Simulation summary

(100) TaCa$_{35}$N$_{12}$Te$_{18}$ surface (P1) / r2SCAN+rVV10 (remark: may be polar) / E$_{surf}$: 0.9 J/m2
Al$_2$BaSe$_4$ (Cccm) / DFT-r2SCAN / average volume per atom: 29 Å^3/atom
(100) V$_2$BiTbO$_8$ surface (I-4m2) / the study of adsorption in HSE06 (starting from r2SCAN's structures) / ΔE$_{ads}$(OH) at the HSE06 level: 2.34 eV
Pt$_4$GdCa (F-43m) / DFT-r2SCAN / formation energy per atom: -1.1 eV atom⁻¹
Zn$_2$BaO$_3$ (Cmc2$_1$) / r2SCAN+rVV10 / average volume per atom: 15 Å^3/atom
NbLi$_7$O$_6$ (R3) / DFT-HSE06 / calculated smallest direct gap: 5.62 eV / calculated SOC-corrected band gap: 5.36 eV
chalcopyrite silver indium ditelluride / G0W0 with the Wannier-Mott model (from r2SCAN) (remark: with the binding by the Wannier-Mott model) / calculated G0W0+BSE optical gap: 0.95 eV / energy of the lowest-lying direct excitonic state at the G₀W₀+BSE level: 0.95 eV; vs observed: band gap = 1.04 eV
(103)-oriented GdMn2Ge2 surface (I4/mmm, tetragonal), slab: large / RPBE / H adsorption energy (RPBE): 0.07 eV / N adsorption energy (RPBE): 0.07 eV / difference in energy of adsorption (H minus N) at the GGA-RPBE level: 0.01 eV
(114) CuPt$_2$Ti surface (I4/mmm) / DFT-r2SCAN / E$_{surf}$: 2.2 J/m2
Be$_2$MgSe$_3$ (Cmc2$_1$) / DFT-HSE06 / calculated smallest direct gap: 4.47 eV
MoZrO$_5$ (C2/c), Cl interstitial (Cl$_{i}$) / r2SCAN, against HSE06's band edges / donor transition level below the conduction band minimum: 1.77 eV / acceptor transition level relative to the valence band maximum: 1.81 eV / depth of the defect's deepest level from the nearer band edge: 1.77 eV
VTiC (I-42d) / DFT-r2SCAN / average volume per atom: 12 Å^3/atom
Cd3Pd(H2PO3)8·4H2O (P1) / DFT-HSE06 / calculated E$_g$: 3.7 eV
Zn$_2$K$_3$O$_4$ (C2/c) / DFT-r2SCAN / max. atomic moment: 0.21 μ_B / net magnetization: 0.08 T / unsigned degree of spin polarisation at E$_F$: 99 % / energy gain of the FM state over the most stable alternative spin configuration: 4 meV per magnetic atom
Ga$_3$ScY$_2$O$_9$ (P6$_3$cm) / DFT-HSE06 / net magnetic moment μ: 0.0 μB/atom
Bi$_4$As$_2$Se$_3$ (P-3m1) / r2SCAN+rVV10 / average volume per atom: 28 Å^3/atom
Nb$_2$CaO$_4$ (Pmma) / DFT-r2SCAN / formation energy per atom: -2.9 eV atom⁻¹
(40-1) Pd$_{16}$B$_3$ surface (C2/c) / DFT-r2SCAN / E$_{surf}$: 1.6 J/m2
V$_2$Mg$_4$O$_9$ (P-3c1) / DD-RSH-CAM / calculated E$_g$: 4.9 eV
Hf2Zr2O (P4/mmm), interstitial C / DFT-r2SCAN / binding energy (BE) of one additional C atom: 1.68 eV / change in cell volume induced by one extra carbon atom: 4.1 Å3 / change in total magnetization of the cell upon insertion of one C atom: 0.00 μ_B
Mo$_2$MnSe$_4$ (C2/m) / r2SCAN+rVV10 / mass density: 6.87 g/cm³ / energy relative to the most stable decomposition products: 78 meV per atom / cohesive energy: 4.41 eV atom⁻¹
(103) Ag$_6$MgLi$_3$ surface (P4mm) / DFT-r2SCAN / E$_{surf}$: 0.8 J/m2
α-strontium monoaluminate / HSE06 with spin-orbit coupling where it matters, at 300 K / conduction-band DOS effective mass from HSE06: 0.43 mₑ
Sc$_6$Sb$_5$Se (C2/m) / the RPA on formation and cohesion (on r2SCAN's orbitals) / compound formation energy from RPA total energies: -1.19 eV atom⁻¹ / RPA atomization energy per atom: 4.49 eV atom⁻¹